Rh2FeSn (I4/mmm): calculated and measured properties

Lattice constant c
- calculated, revPBE+D3: 6.997 Å
- calculated, r2SCAN0: 6.858 Å
- calculated, DFT (PBEsol): 7.013 Å
- calculated, BEEF-vdW: 7.1 Å
- calculated, rVV10: 7.143 Å
- calculated, OFR2: 7.008 Å
- calculated, r2SCAN meta-GGA: 6.991 Å
- calculated, HSE06 hybrid DFT: 6.914 Å
- calculated, vdW-DF3-opt2: 7.051 Å
- calculated, DFT-LDA: 6.98 Å
- calculated, r2SCANh: 6.915 Å
- calculated, PBE0: 6.904 Å
- calculated, HSE06+D3: 6.832 Å
- calculated, DFT (PBE): 7.085 Å
- expt.: 6.912 Å (tetragonally distorted Heusler, 293 K)
- expt.: 6.91 Å

Lattice constant a
- calculated, r2SCAN+D3: 4.114 Å
- calculated, DFT-LDA: 4.032 Å
- calculated, RPBE: 4.187 Å
- calculated, DFT (PBEsol): 4.081 Å
- calculated, PBE0: 4.155 Å
- calculated, revPBE: 4.176 Å
- calculated, PBE+D3: 4.1 Å
- calculated, r2SCAN meta-GGA: 4.134 Å
- calculated, rVV10: 4.176 Å
- calculated, optB86b-vdW: 4.113 Å
- calculated, B3LYP: 4.213 Å
- calculated, HSE06 hybrid DFT: 4.153 Å
- calculated, HSE06+D3: 4.099 Å
- calculated, DFT (PBE): 4.148 Å
- expt.: 4.15 Å (tetragonally distorted Heusler, 293 K)

Net moment
- calculated, HSE06 hybrid DFT: 1.067 μB/atom
- calculated, DFT (PBEsol): 0.95 μB/atom
- calculated, HSE03: 1.059 μB/atom
- calculated, r2SCAN+rVV10: 1.03 μB/atom
- calculated, HSEsol: 1.07 μB/atom
- calculated, PBE0: 1.06 μB/atom
- calculated, DFT (PBE): 0.98 μB/atom
- calculated, PBEsol+SOC: 0.954 μB/atom
- calculated, revPBE: 0.995 μB/atom
- calculated, PBE+D3: 0.965 μB/atom
- calculated, r2SCAN meta-GGA: 1.032 μB/atom
- calculated, OFR2: 0.995 μB/atom
- calculated, HSE06+D3: 1.067 μB/atom
- calculated, DFT-LDA: 0.902 μB/atom
- expt.: 0.76 μB (saturation moment per atom, tetragonally distorted Heusler, from low-field study)
- expt.: 0.925 μB (saturation moment per atom, tetragonally distorted Heusler, 4.2 K)